First-principles data

Formula  Symmetry  Functional  Bulk elastic modulus [GPa]  expt.
ulexite (NaCaB5O6(OH)6·5H2O)  -  revTPSS, Reuss's bound, as under hydrostatic pressure  29  -
diopside (CaMgSi2O6)  -  HSE06, Reuss's bound, as under hydrostatic pressure  103  bulk modulus = 104.1 GPa (monoclinic clinopyroxene, single crystal, 300 K, single-crystal XRD in diamond anvil cell)
rocksalt KF  -  optB88-vdW  35  bulk modulus = 30.5 GPa (NaCl structure, 298 K, adiabatic)
PbHfO3  Pbam  optB88-vdW  135  bulk modulus = 142 GPa (orthorhombic perovskite)
NaCl-type YbTe  -  HSEsol  42  bulk modulus = 46 GPa
Si  -  optB88-vdW  88  bulk modulus = 98 GPa (isothermal)
A-La2O3  -  revPBE+D3  117  bulk modulus = 113 GPa (powder, high-pressure equation of state)
B1 RbF  -  AM05  24  bulk modulus = 26.2 GPa
Ir  -  vdW-DF-cx  383  bulk modulus = 357 GPa
rhombohedral Sb2Te3  R-3m  SCAN, Reuss's bound, as under hydrostatic pressure  11  bulk modulus = 44.8 GPa (single crystal)
CsCl-type CsI  Pm-3m  PET-MAD, Reuss's bound at 300 K, on a structure that the potential relaxed and DFT didn't  10  bulk modulus = 12.6 GPa
orthorhombic KCN  Pmmn, no. 59  SCAN, Reuss's bound, as under hydrostatic pressure  17  KCN (NaCl type, Fm-3m): bulk modulus = 14.3 GPa
Li1 N3  C2/m, no. 12  PBE0  35  bulk modulus = 19.1 GPa (equation of state)
dreyerite (BiVO4)  -  RPBE  95  BiVO4 (C2/c): bulk modulus = 150 GPa
spinel ZnCr2S4  Fd-3m, no. 227  vdW-DF3-opt2  92  bulk modulus = 96 GPa (300 K, synchrotron powder XRD in a diamond anvil cell with helium)
ScAlO3 perovskite  Pnma, no. 62  PBEsol, Reuss's bound at 300 K, on the crystal relaxed again in that  206  bulk modulus = 218 GPa (orthorhombic perovskite, 298 K)
fluorite-type BaF2  -  BLYP  51  bulk modulus = 56.26 GPa (fluorite, 298 K, isothermal, converted from adiabatic, pulse superposition)
CuH  P63mc  PBE+D3  126  bulk modulus = 72.5 GPa (298 K, DAC XRD compression)
ZnAl2O4 spinel  Fd-3m, no. 227  B3LYP  202  bulk modulus = 208.5 GPa (gahnite, adiabatic, Brillouin scattering)
rutile MnF2  P42/mnm  r2SCAN+U, Reuss's bound at 300 K  92  bulk modulus = 86 GPa
cubic NiCr2O4  -  r2SCAN+rVV10, Reuss's bound, as under hydrostatic pressure  182  NiCr2O4 (I41/amd): bulk modulus = 183 GPa (powder, 300 K, synchrotron XRD in helium-loaded diamond-anvil cell)
D03 Fe3Si  -  BLYP  193  -
ferroelectric NaNO2  -  r2SCAN0, Reuss's bound, as under hydrostatic pressure  29  bulk modulus = 21.9 GPa (single crystal, X-ray diffraction in a diamond anvil cell)
rock-salt ZrN  Fm-3m  HSE06+D3  294  bulk modulus = 216 GPa (single crystal, from measured single-crystal elastic constants)